{"formula": "CuPt-ordered InP₀.₅As₀.₅", "sg": "R3m, no. 160", "case": "-1% biaxial strain parallel to (0001)", "xc": "DFT-PBEsol", "elastic strain energy [meV/atom]": 2.505, "avg. in-plane stress (+ = tension) [GPa]": -1.326}
{"formula": "RuPd2NiSi4", "sg": "Pm", "xc": "DFT-PBEsol", "shortest Ni nearest-neighbour distance [Å]": 2.323, "maximum distance from Ni to its first-shell neighbors [Å]": 2.426}
{"formula": "ordered In₀.₄Al₀.₆P₀.₄As₀.₆", "sg": "R3m, no. 160", "case": "pressure: 2 GPa", "xc": "DFT (r2SCAN)", "cell parameter a [Å]": 4.039, "lattice constant c [Å]": 49.66, "density [g/cm³]": 4.241, "average nearest-neighbour interatomic distance [Å]": 2.442}
{"formula": "rutile stannic oxide", "sg": "P4₂/mnm, no. 136", "case": "+1.2% [001]/[100] shear strain", "xc": "rigid-ion Morse (force field)", "elastic strain energy [meV/atom]": 0.675, "shear stress σs [GPa]": 1.505}
{"formula": "GePbSe₃", "sg": "P3m1, no. 156", "xc": "DFT-PBE", "remark": "doubtful: it includes the strain energy of another functional's geometry", "formation energy [eV atom⁻¹]": -0.19}
{"formula": "ordered Sr₀.₅Ca₀.₅SnO₃", "sg": "P4/mmm, no. 123", "xc": "MACE-MPA-0 (machine-learned potential)", "K0 [GPa]": 146}
{"formula": "MoN₂Zr", "sg": "R3̄m, no. 166", "xc": "DFT-PBE", "cell parameter a [Å]": 3.198, "lattice constant c [Å]": 15.04, "density [g/cm³]": 8.049, "average nearest-neighbour interatomic distance [Å]": 2.228, "shortest N nearest-neighbour distance [Å]": 2.225, "maximum distance from N to its first-shell neighbors [Å]": 2.238}
{"formula": "GeSi₁₁", "sg": "Cm, no. 8", "case": "-0.8% biaxial strain parallel to (001)", "xc": "MACE-MPA-0 (machine-learned potential)", "average volume per atom [A^3/atom]": 20.6}
{"formula": "ordered FeGe₀.₂₅Si₀.₇₅", "sg": "R3, no. 146", "case": "+2% biaxial strain parallel to (0001)", "xc": "DFT-PBE", "magnetic moment [μ_B/atom]": 0.49}
{"formula": "ordered In₀.₅Al₀.₅Sb", "sg": "P4̄m2, no. 115", "case": "pressure: 2 GPa", "xc": "PBE+SOC", "average volume per atom [A^3/atom]": 31.8}
{"formula": "LiGaF4", "sg": "R-3m", "xc": "DFT-PBE", "remark": "without LO-TO splitting", "ω_max(Γ) [1/cm]": 537}
{"formula": "Bi₃InS₃Se₃", "sg": "R3m, no. 160", "case": "+1% biaxial strain parallel to (001)", "xc": "PBE+D3(BJ)", "lattice constant c [Å]": 54.74, "density [g/cm³]": 6.803, "average nearest-neighbour interatomic distance [Å]": 2.796, "shortest Bi nearest-neighbour distance [Å]": 2.741, "maximum distance from Bi to its first-shell neighbors [Å]": 3.070, "strain perpendicular to the (001) plane [%]": -1.094}
{"formula": "yttrium orthoscandate", "sg": "Pmm2, no. 25", "xc": "DFT-PBE", "calculated band gap [eV]": 1.71, "experimental value": "YScO3 (amorphous): band gap 6.0 eV (film)"}
{"formula": "Mo₂O₁₂TeW", "sg": "P4, no. 75", "case": "-1.5% biaxial strain parallel to (100)", "xc": "DFT (r2SCAN)", "lattice constant c [Å]": 7.588, "density [g/cm³]": 5.614, "average nearest-neighbour interatomic distance [Å]": 1.843, "shortest Te nearest-neighbour distance [Å]": 1.890, "maximum distance from Te to its first-shell neighbors [Å]": 1.912, "strain perpendicular to the (100) plane [%]": 0.654}
{"formula": "ordered ZnS₀.₅Se₀.₅", "sg": "P3m1, no. 156", "case": "pressure: 2 GPa", "xc": "DFT (LDA)", "average volume per atom [A^3/atom]": 19.6}
{"formula": "Cl₈Na₂Zr₃", "sg": "R3m, no. 160", "xc": "DFT (r2SCAN)", "formation energy [eV atom⁻¹]": -1.90}
{"formula": "Sr2MnO4", "sg": "I4/mmm", "xc": "DFT (r2SCAN)", "average volume per atom [A^3/atom]": 12.8, "experimental value": "volume 12.80 Å³/atom (diffraction)"}
{"formula": "PtNi3Ge4", "sg": "Pm", "xc": "MACE-MPA-0 (machine-learned potential)", "average volume per atom [A^3/atom]": 14.6}
{"formula": "CaFCl", "sg": "P4/nmm", "case": "-1.5% biaxial strain in the (001) plane", "xc": "DFT (LDA)", "strain perpendicular to the (001) plane [%]": 2.006}
{"formula": "CrCu₃F₇", "sg": "C2/c, no. 15", "xc": "DFT (r2SCAN)", "magnetic moment [μ_B/atom]": 0.00}
{"formula": "CdSiN2", "sg": "P3m1", "case": "on the lattice of ZnSiN2", "xc": "PET-OMAD-S (machine-learned potential)", "single-crystal elastic constant C44 [GPa]": 53.00, "νH": 0.410, "polycrystalline longitudinal sound velocity [km s⁻¹]": 7.248, "transverse acoustic velocity vT in polycrystalline form [km s⁻¹]": 2.826, "Debye characteristic temperature from elastic data [K]": 436.1}
{"formula": "HfSi2", "sg": "Immm", "xc": "DFT-PBEsol", "density of states within about 0.2 eV of the Fermi energy [states/eV per atom]": 0.554, "average electron speed at the Fermi level [10⁵ m/s]": 5.836, "VRH shear modulus G [GPa]": 79.61, "modulus of elasticity (Hill average) [GPa]": 201.5, "relative total energy (Fddd phase taken as zero) [meV/atom]": 178.8, "νH": 0.265}
{"formula": "O₆PbSrZr₂", "sg": "P4/mmm, no. 123", "xc": "DFT-PBEsol", "remark": "doubtful: it includes the strain energy of another functional's geometry", "formation energy [eV atom⁻¹]": -2.91}
{"formula": "CuAu-ordered GaAlAs2", "sg": "P-4m2", "xc": "AM05", "formation energy [eV atom⁻¹]": -0.36}
{"formula": "Cu₄Ni", "sg": "R3̄m, no. 166", "xc": "AM05", "remark": "doubtful: it includes the strain energy of another functional's geometry", "formation energy [eV atom⁻¹]": 0.00}
{"formula": "O₅TiW", "sg": "Amm2, no. 38", "case": "+1.2% biaxial strain parallel to (010)", "xc": "DFT-PBE", "density of states within about 0.2 eV of the Fermi energy [states/eV per atom]": 0.084, "elastic strain energy [meV/atom]": 4.821, "avg. in-plane stress (+ = tension) [GPa]": 5.046}
{"formula": "ordered PdGe₀.₂₅Si₀.₇₅", "sg": "Pm, no. 6", "case": "+1% [100] uniaxial strain", "xc": "DFT-PBEsol", "density of states within about 0.2 eV of the Fermi energy [states/eV per atom]": 0.263}
{"formula": "K3Cr2O2F7", "sg": "C2/c", "xc": "PBE+U", "maximum site-projected spin moment [Bohr magnetons]": 2.150}
{"formula": "ordered Cd₀.₅Zn₀.₅Ga₂O₄", "sg": "F4̄3m, no. 216", "xc": "DFT-PBE", "remark": "doubtful", "hole effective mass mh* harmonically averaged over directions [m₀]": 1.937}
{"formula": "AlS₄Ta", "sg": "Cmmm, no. 65", "case": "-2% [100] uniaxial strain", "xc": "DFT-PBEsol", "average volume per atom [A^3/atom]": 19.1}
{"formula": "ordered Ge₀.₅Si₀.₅O₂", "sg": "Cmmm, no. 65", "case": "uniaxial [100] strain of +3%, laterally clamped", "xc": "GLLB-SC", "effective mass of electrons [m₀]": 0.38}
{"formula": "Ba₂Hf₃O₉Sr", "sg": "P4/mmm, no. 123", "xc": "MACE-MPA-0 (machine-learned potential)", "remark": "without LO-TO splitting", "ω_max(Γ) [1/cm]": 785}